Compound, Symmetry, lab value, Theory, Result
InTlP2Se6, P-1, -, r2SCAN+rVV10, cohesive energy per atom 3.20 eV per atom
HgSO4, Pmn2_1, "formation enthalpy = -707.5 kJ/mol, or -1.222 eV/atom (298 K)", r2SCAN+rVV10, ΔHf -1.19 eV per atom
K3GdF6, P21/c, -, r2SCAN0, local spin moment on Gd 6.87 Bohr magnetons
Ta, Im-3m, volume = 18.01 Å³/atom (diffraction), DFT-PBEsol, mean atomic volume 17.7 Å3/atom
wolframite-type MoMgO4, P2/c, "MoMgO4 (C2/m): volume = 13.23 Å³/atom (293 K, diffraction)", r2SCAN+D4, mean atomic volume 10.8 Å3/atom
Mn2BaP2, I4/mmm, "Debye temperature = 348 K (ThCr2Si2-type tetragonal, single crystal, calorimetric, low-temperature heat capacity)", rev-vdW-DF2, longitudinal sound speed cl 5.29 km/s; transverse speed of sound 2.98 km/s; Debye temperature θD 371 K
Ta4AlC3, P63/mmc, -, vdW-DF3-opt2, ΔHf -0.64 eV per atom
zinc blende AlAs, F-43m, formation enthalpy = -27.8 kcal/mol (298 K), B3LYP, ΔHf -0.80 eV per atom
Mo2K2O7, P-1, -, PBE+D3, "lattice parameter a 6.967 Å; lattice parameter b 7.274 Å; lattice constant c 7.595 Å; unit cell angle ∠(b, c) 81.96 °; lattice parameter β 69.06 °; unit cell angle ∠(a, b) 85.91 °"
1T-TiTe2, -, "formation enthalpy = -50.9 kcal/mol, or -0.736 eV/atom", "HSE06, corrected for spin-orbit coupling", ΔHf -0.83 eV per atom
hexagonal FeGe, -, FeGe (P213): volume = 12.89 Å³/atom (diffraction), BLYP, mean atomic volume 15.2 Å3/atom
CoBaF4, Cmc2_1, "ordered moment = 3.4 μB (for Co, 4.7 K)", DFT-HSE06, local spin moment on Co 2.63 Bohr magnetons